Task: estimate the HSE06@PBE result for GeSi₂N₄ (space group Pm).
Answer: computed band gap 5.0 eV

Task: estimate the PBE+D3(BJ) result for Ni₂STe (space group R3m) (-3.6% biaxial strain in the (0001) plane).
Answer: lattice constant a 3.447 Å, lattice constant c 18.92 Å, density 7.088 g/cm³, mean distance to the nearest neighbour 2.294 Å, shortest distance from Ni to its first shell of neighbours 2.140 Å and longest distance from Ni to its first shell of neighbours 2.456 Å

Task: estimate the PBE+D3 result for GaInAsSb (space group Pmm2) (+1.2% biaxial strain in the (100) plane).
Answer: energy relative to the unstrained cell 2.706 meV/atom and mean in-plane stress, positive in tension 1.256 GPa

Q: What does PBEsol give for V₂SrP₄O₁₄ (space group P1̄) (+1.5% uniaxial strain along [010])?
A: The longest distance from V to its first shell of neighbours is 2.088 Å and the mean transverse strain is -0.654 %.

Q: What does non-SCC DFTB (tight binding) give for quartz (silicon(IV) oxide) (space group P3₁21) (-1% biaxial strain in the (0001) plane)?
A: The energy relative to the unstrained cell is 0.604 meV/atom and the mean in-plane stress, positive in tension is -0.798 GPa.

Q: What does PET-OMAD-S (machine-learned potential) give for MoSnTe₄ (space group P2/m)?
A: The volume is 28 Å³ per atom.

Task: estimate the PBE0@PBE result for FeSi-type ruthenium monosilicide (space group P2₁3) (+1.5% biaxial strain in the (110) plane) (remark: doubtful: the step to a band edge, which was taken from another method's bands, may not hold here).
Answer: computed band gap 0.8 eV
Experiment gives unstrained RuSi (P213) a band gap of 0.26 eV (electrical transport).

Q: What does r²SCAN give for Al₂ScInN₄ (space group Pm)?
A: The computed smallest direct gap is 2.503 eV.

Task: estimate the r2SCAN+rVV10 result for InGa₂B₃Sb₆ (space group R3) (at 3 GPa).
Answer: density of states within about 0.4 eV of the Fermi level 0.238 states/eV per atom

Q: What does PBE+D3(BJ) give for scandium(I) chloride (space group R3̄m)?
A: The density of states within about 0.2 eV of the Fermi level is 1.741 states/eV per atom, the mean Fermi velocity is 0.926 10⁵ m/s, the Drude plasma energy (mean over directions) is 1.671 eV, the Drude plasma energy (in the basal plane) is 1.956 eV, the Drude plasma energy (along c) is 0.849 eV and the resistivity times mean free path, ρλ (mean over directions) is 19.96 10⁻¹⁶ Ω m².

Q: What does PBE give for ZrHfS₄ (space group P4/nbm)?
A: The volume is 21 Å³ per atom.

Q: What does MACE-MPA-0+D3(BJ) (machine-learned potential) give for SnTiS₄ (space group P3m1) (at 2 GPa)?
A: The volume is 20 Å³ per atom.